{"formula": "YZrCo2Ge4", "sg": "#71", "xc": "r²SCAN", "√⟨v_F²⟩ [10⁵ m/s]": 3.74, "plasma frequency anisotropy ω_p,max/ω_p,min": 1.72}
{"formula": "Ba2AlH7", "sg": "#15", "xc": "r2SCAN+rVV10", "volume per atom [A^3/atom]": 14, "lab value": "volume = 14.09 Å³/atom (diffraction)"}
{"formula": "ZnWO4", "sg": "P2/c", "xc": "the Bethe-Salpeter equation (on r2SCAN's bands)", "lowest singlet exciton binding energy from the Bethe–Salpeter equation [eV]": 0.500, "energy offset ΔE of the lowest optically bright exciton from the lowest singlet state [meV]": 0.000, "splitting between the lowest singlet and the first non-dark singlet [meV]": 0.000, "total oscillator strength per unit volume of the lowest-energy bright exciton [per nm³]": 0.51, "first bright exciton's oscillator strength in its most strongly absorbed polarisation [per nm³]": 1.5, "E(S_1) − E(T_1) [meV]": 175.2}
{"formula": "Li2BeF4", "sg": "R-3", "xc": "r2SCAN+rVV10", "crystal density [g/cm³]": 2.22, "signed distance to the hull of all other phases (positive above) [meV atom⁻¹]": 9, "cohesive energy of the solid [eV per atom]": 4.87}
{"formula": "BiMgO(BO3)", "sg": "#62", "xc": "r2SCAN+rVV10", "volume per atom [A^3/atom]": 12}
{"formula": "Tl2SrSe2", "sg": "#166", "xc": "r2SCAN+rVV10, averaged at 300 K", "average hole effective mass [m0]": 0.37}
{"formula": "RaAu", "sg": "#221", "xc": "anisotropic Eliashberg theory in PBEsol", "superconducting transition temperature from anisotropic Eliashberg theory [K]": 0.9}
{"formula": "K2CoH5", "sg": "P4/mmm", "xc": "PBE", "crystal density [g/cm³]": 2.04, "signed distance to the hull of all other phases (positive above) [meV atom⁻¹]": -49, "cohesive energy of the solid [eV per atom]": 2.41}
{"formula": "Li2CaSnS4", "sg": "I-42m", "xc": "r²SCAN", "maximum electromechanical coupling coefficient k_t² [%]": 9.7, "piezoelectric charge coefficient d_33 along the direction of its maximum [pC/N]": 36.1, "e_33,max [C m⁻²]": 0.85, "highest longitudinal piezoelectric g constant [mV m/N]": 225.0, "hydrostatic piezoelectric coefficient d_h [pC/N]": 0.0, "maximum shear-mode piezoelectric charge coefficient [pC/N]": 147.7}
{"formula": "Mg3Zn5B", "sg": "#189", "xc": "PBEsol", "formation energy [eV per atom]": 0.1}
{"formula": "SnO", "sg": "#14", "xc": "r²SCAN", "electron effective mass m* [m0]": 0.61}
{"formula": "AgMnIO6", "sg": "#146", "xc": "r2SCAN+U", "remark": "the magnetic order is undecided", "net spin moment [μB/atom]": 0.3}